DFT results

[PBEsol] AgBSi (P6₃/mmc) (remark: doubtful): lattice constant c = 8.092 Å
[PBE] SnPb₂O₄ (P4₂/mbc), -1.2% biaxial strain in the (100) plane: lattice constant c = 6.403 Å, calculated density = 7.746 g/cm3, average nearest-neighbour interatomic distance = 2.139 Å, d_min(Sn–first shell) = 2.085 Å, maximum distance from Sn to its first-shell neighbors = 2.128 Å, strain along the (100) plane normal = 1.646 %; vs expt.: unstrained SnPb2O4 (tetragonal, P42/mbc): a = 8.738, c = 6.313 Å
[PBE] CoCu (P-6m2), +1.6% biaxial strain in the (10-10) plane: lattice constant c = 4.332 Å, calculated density = 8.683 g/cm3, average nearest-neighbour interatomic distance = 2.482 Å, d_min(Cu–first shell) = 2.482 Å, maximum distance from Cu to its first-shell neighbors = 2.611 Å, strain along the (101̄0) plane normal = -1.182 %
[rev-vdW-DF2] h-BN (P6₃/mmc), +0.8% uniaxial strain along [11-20]: lattice constant c = 6.550 Å, calculated density = 2.292 g/cm3, average nearest-neighbour interatomic distance = 1.449 Å, d_min(B–first shell) = 1.449 Å, maximum distance from B to its first-shell neighbors = 1.456 Å, mean ε_trans = -0.068 %; vs expt.: unstrained BN (h-BN, P63/mmc): density = 2.27 g/cm³; unstrained BN (hexagonal (h-BN), P63/mmc): a = 2.504, c = 6.661 Å
[PBEsol] Sn₃Co₇Au₂ (P3m1) (remark: doubtful): lattice constant c = 11.28 Å, average nearest-neighbor distance at the 14-coordinate Au site = 3.047 Å
[PBE] TaBiBa₂O₆ (R3̄), +2% uniaxial strain along [1-100] (remark: doubtful: the cells may differ in a second way, such as a distortion that only some of them made, so their differences needn't come from the stated change): lattice constant c = 14.82 Å, calculated density = 7.790 g/cm3, average nearest-neighbour interatomic distance = 2.196 Å, d_min(Bi–first shell) = 2.369 Å, maximum distance from Bi to its first-shell neighbors = 2.389 Å, mean ε_trans = -0.725 %
[PBE] rhombohedral Bi (remark: doubtful): lattice constant c = 12.08 Å; vs expt.: a = 4.55, c = 11.85 Å (R-3m)
[PBE] LiNbO3-type ZnGeO₃, -2% biaxial strain in the (10-10) plane: lattice constant c = 13.01 Å, calculated density = 6.376 g/cm3, average nearest-neighbour interatomic distance = 1.905 Å, d_min(O–first shell) = 1.874 Å, maximum distance from O to its first-shell neighbors = 2.004 Å, strain along the (101̄0) plane normal = 1.523 %
[PBEsol] alpha-TeO₂ (P4₁2₁2), +3% biaxial strain in the (100) plane: lattice constant c = 7.671 Å, calculated density = 5.963 g/cm3, average nearest-neighbour interatomic distance = 1.913 Å, d_min(O–first shell) = 1.912 Å, maximum distance from O to its first-shell neighbors = 2.131 Å, strain along the (100) plane normal = -3.205 %; vs expt.: unstrained TeO2 (P41212): density = 5.75 g/cm³; unstrained TeO2 (paratellurite, tetragonal, P41212): a = 4.81, c = 7.613 Å
[PBEsol] ordered BaZr₀.₅Ti₀.₅O₃ (P4/mmm), -1% biaxial strain in the (100) plane: lattice constant c = 4.065 Å, calculated density = 6.307 g/cm3, average nearest-neighbour interatomic distance = 2.163 Å, d_min(Ba–first shell) = 2.849 Å, maximum distance from Ba to its first-shell neighbors = 2.897 Å, strain along the (100) plane normal = 0.653 %
[PBE] ordered Cd₀.₅Hg₀.₅S (R3m), +0.5% uniaxial strain along [11-20]: lattice constant c = 20.58 Å, calculated density = 5.912 g/cm3, average nearest-neighbour interatomic distance = 2.576 Å, d_min(Cd–first shell) = 2.571 Å, maximum distance from Cd to its first-shell neighbors = 2.573 Å, mean ε_trans = -0.176 %
[PBEsol] Ru₃Sr₂BaO₉ (P4/mmm), -0.5% biaxial strain in the (100) plane: lattice constant c = 11.77 Å, calculated density = 6.946 g/cm3, average nearest-neighbour interatomic distance = 2.117 Å, d_min(Sr–first shell) = 2.728 Å, maximum distance from Sr to its first-shell neighbors = 2.778 Å, strain along the (100) plane normal = 0.389 %
[PBEsol] CuS (P4₂/mmc), -0.8% uniaxial strain along [100]: lattice constant c = 5.950 Å, calculated density = 4.581 g/cm3, average nearest-neighbour interatomic distance = 2.262 Å, d_min(S–first shell) = 2.260 Å, maximum distance from S to its first-shell neighbors = 2.268 Å; vs expt.: unstrained CuS (covellite, P63/mmc): density = 4.682 g/cm³ (X-ray)
[PBEsol] alpha-cristobalite SiO₂ (P4₁2₁2), +1.2% uniaxial strain along [100]: lattice constant c = 7.058 Å, calculated density = 2.194 g/cm3, average nearest-neighbour interatomic distance = 1.619 Å, d_min(Si–first shell) = 1.619 Å, maximum distance from Si to its first-shell neighbors = 1.620 Å, mean ε_trans = 0.169 %; vs expt.: unstrained SiO2 (low cristobalite, P41212): density = 2.3 g/cm³ (296 K); unstrained SiO2 (α cristobalite, P41212): a = 4.97, c = 6.92 Å
[PBE] Ti₂HfSn₃O₉ (P4mm) (remark: doubtful): lattice constant c = 13.98 Å
[PBE] Ga₂YScN₄ (R3m) (remark: doubtful): lattice constant c = 30.80 Å
[PBEsol] Cs2PbSnCl6 (P4/m), -1% uniaxial strain along [110]: lattice constant c = 5.636 Å, calculated density = 4.002 g/cm3, average nearest-neighbour interatomic distance = 2.927 Å, d_min(Cl–first shell) = 2.752 Å, maximum distance from Cl to its first-shell neighbors = 2.835 Å, mean ε_trans = 0.178 %
[PBE] SiGe (R-3m), +2% uniaxial strain along [11-20]: lattice constant c = 19.36 Å, calculated density = 3.738 g/cm3, average nearest-neighbour interatomic distance = 2.398 Å, d_min(Ge–first shell) = 2.432 Å, maximum distance from Ge to its first-shell neighbors = 2.497 Å, mean ε_trans = -0.386 %
[PBE+D3(BJ)] B₄N₃Sb (P6̄m2) (remark: doubtful): lattice constant c = 13.11 Å
[PBEsol] Zn₅MgO₆ (R3), -3% biaxial strain in the (10-10) plane: lattice constant c = 15.16 Å, calculated density = 5.351 g/cm3, average nearest-neighbour interatomic distance = 1.957 Å, d_min(Mg–first shell) = 1.952 Å, maximum distance from Mg to its first-shell neighbors = 1.960 Å, strain along the (101̄0) plane normal = 3.655 %
[r²SCAN] Hf6NbC4N3 (R3m), -2% biaxial strain in the (11-20) plane: lattice constant c = 54.15 Å, calculated density = 12.75 g/cm3, average nearest-neighbour interatomic distance = 2.224 Å, d_min(Hf–first shell) = 2.177 Å, maximum distance from Hf to its first-shell neighbors = 2.340 Å, strain along the (112̄0) plane normal = 1.179 %
[PBEsol] Ni₅Fe₂ (R3̄m), -0.75% biaxial strain in the (11-20) plane: lattice constant c = 42.22 Å, calculated density = 9.146 g/cm3, average nearest-neighbour interatomic distance = 2.438 Å, d_min(Fe–first shell) = 2.444 Å, maximum distance from Fe to its first-shell neighbors = 2.557 Å, strain along the (112̄0) plane normal = 0.618 %
[LDA] TiBa₃O₅ (I4/mcm): lattice constant c = 11.72 Å, calculated density = 6.036 g/cm3, average nearest-neighbour interatomic distance = 2.190 Å
[PBEsol] tetragonal TiBaO₃, +1.5% biaxial strain in the (100) plane: lattice constant c = 4.113 Å, calculated density = 5.982 g/cm3, average nearest-neighbour interatomic distance = 2.080 Å, d_min(Ti–first shell) = 1.820 Å, maximum distance from Ti to its first-shell neighbors = 2.293 Å, strain along the (100) plane normal = -0.985 %; vs expt.: unstrained TiBaO3 (P4mm): density = 6.02 g/cm³ (300 K); unstrained TiBaO3 (tetragonal perovskite, P4mm): a = 3.98, c = 4.01 Å (298 K)
[PBE] TlTe (I4/mcm), +2% biaxial strain in the (100) plane: lattice constant c = 6.324 Å, calculated density = 7.879 g/cm3, average nearest-neighbour interatomic distance = 3.296 Å, d_min(Tl–first shell) = 3.488 Å, maximum distance from Tl to its first-shell neighbors = 3.863 Å, strain along the (100) plane normal = -1.735 %; vs expt.: unstrained TlTe (W5Si3 derivative, I4/mcm): a = 12.95, c = 6.18 Å; unstrained TlTe (tetragonal, I4/mcm): density = 8.42 g/cm³
[r²SCAN] B₃V₃N₈ (P6̄), -3% uniaxial strain along [1-100]: lattice constant c = 2.877 Å, calculated density = 3.676 g/cm3, average nearest-neighbour interatomic distance = 1.624 Å, d_min(V–first shell) = 1.742 Å, maximum distance from V to its first-shell neighbors = 1.848 Å, mean ε_trans = 1.055 %
[PBEsol] AlMg (R3̄m), -2% uniaxial strain along [1-100]: lattice constant c = 14.45 Å, calculated density = 2.247 g/cm3, average nearest-neighbour interatomic distance = 2.960 Å, d_min(Mg–first shell) = 2.960 Å, maximum distance from Mg to its first-shell neighbors = 3.056 Å, mean ε_trans = 0.502 %
[PBE] LiSbO₃ (R3̄), -4.5% biaxial strain in the (11-20) plane: lattice constant c = 14.11 Å, calculated density = 5.297 g/cm3, average nearest-neighbour interatomic distance = 1.990 Å, d_min(O–first shell) = 1.974 Å, maximum distance from O to its first-shell neighbors = 2.097 Å, strain along the (112̄0) plane normal = 2.418 %; vs expt.: unstrained LiSbO3 (R-3): c = 14.57 Å (powder)
[PBE] Zn5S4Se (R3m), -2.25% uniaxial strain along [11-20]: lattice constant c = 47.93 Å, calculated density = 4.298 g/cm3, average nearest-neighbour interatomic distance = 2.362 Å, d_min(Zn–first shell) = 2.346 Å, maximum distance from Zn to its first-shell neighbors = 2.481 Å, mean ε_trans = 0.632 %
[PBEsol] Ni₂Pt₃Fe₅ (P4/mmm), -1.5% biaxial strain in the (100) plane: lattice constant c = 17.68 Å, calculated density = 13.38 g/cm3, average nearest-neighbour interatomic distance = 2.526 Å, d_min(Ni–first shell) = 2.455 Å, maximum distance from Ni to its first-shell neighbors = 2.659 Å, strain along the (100) plane normal = 1.057 %
[PBEsol] CdCoO3 (P4/mmm), started as P4/mbm (remark: doubtful): lattice constant c = 3.952 Å
[PBE+D3(BJ)] CuO (P6₃/mmc), +3% biaxial strain in the (0001) plane (remark: doubtful): lattice constant c = 16.17 Å